Calculated properties

| Compound | Symmetry | Method | Average volume per atom [Å³/atom] | observed |
|---|---|---|---|---|
| CoNi₂Si₆ | P3̄m1, no. 164 | PET-OMat-S (machine-learned potential) | 13.1 | - |
| LiScSe₂ | R3m, no. 160 | PBEsol | 25.8 | - |
| GaAl₄As₃Sb₂ | R3m, no. 160 | PBEsol | 25.4 | - |
| Co₃Ge₂ | P6̄m2, no. 187 | PBEsol | 12.5 | - |
| NiAl₃ | C2/m, no. 12 | PBEsol | 13.9 | - |
| half-Heusler LiCdAs | F4̄3m, no. 216 | PBE | 21.3 | - |
| ZnSiAsSb | R3m, no. 160 | PBE | 26.0 | - |
| ordered AgCl₀.₆I₀.₄ | Immm, no. 71 | GFN1-xTB (tight binding) | 24.6 | - |
| TaP | P-6m2 | PBEsol | 15.5 | - |
| Rh₃Si₂ | P3̄m1, no. 164 | PBEsol | 13.7 | - |
| Mo3Ni2 | C2/m | PET-OMat-S (machine-learned potential) | 13.7 | - |
| rocksalt AlN | - | PBE | 8.4 | AlN (P63mc): volume 10.43 Å³/atom (diffraction) |